Computed values

DFT (r2SCAN) gives alpha-Cr5Al8 a volume of 14.9 Å³ per atom. As measured, Cr5Al8 (R3m) has a volume of 14.25 Å³/atom (diffraction).
DFT (r2SCAN) predicts that CuAl2Cr3S8 (R3m, rhombohedral) has a net magnetic moment of 0.00 μB per atom.
an optimally tuned hybrid with spin-orbit coupling predicts that monoclinic AlNbO4 has a calculated band gap of 5.95 eV.
r2SCAN+rVV10 predicts that NiIrCl6 (P-31c, trigonal) has a calculated band gap of 0.00 eV.
DFT (r2SCAN) gives BiCu8Ga7O16 (120) (C2/m, monoclinic) a surface energy of 0.52 J/m².
DFT (r2SCAN) predicts that AgAsSe2 (R-3m, rhombohedral) has a shear modulus of 26 GPa and a Young's modulus of 70 GPa.
DFT (r2SCAN) gives Ca2TaMoO6 (100) (P21/c, monoclinic) a surface energy of 1.53 J/m².
SCAN gives ZrO2 (Pca21, orthorhombic) a calculated band gap of 4.37 eV. In the lab, ZrO2 (phase not stated) shows a band gap of 5.8 eV (gate oxide).
DFT (r2SCAN) predicts that Ni5Al6 (112) (Immm, orthorhombic) (spin polarisation off) has a surface energy of 1.90 J/m².
DFT (r2SCAN) gives ZrTaN3 (Ibca, orthorhombic) a calculated least direct gap of 1.44 eV.
DFT (r2SCAN) gives RbCuTe3 (P21/c, monoclinic) a bulk modulus of 16 GPa.
DFT (r2SCAN) predicts that Lu2UO6 (P2/c, monoclinic) has a volume of 12.1 Å³ per atom.
r2SCAN+U, scaled to measurement predicts that CaB2O4(I) has an energy of Mn²⁺'s emission from r2SCAN+U of 2.34 eV.
r2SCAN+U predicts that Ni(VO)2(PO4)2·4H2O (I4/m, tetragonal) has an energy of a vacancy of O in a face of 4.42 eV.
rev-vdW-DF2 predicts that LaBiOSe2 (P4/nmm, tetragonal) has a volume of 25.1 Å³ per atom.
DFT (r2SCAN) predicts that In3Te2 (P-3m1, trigonal) has a net magnetic moment of 0.00 μB per atom.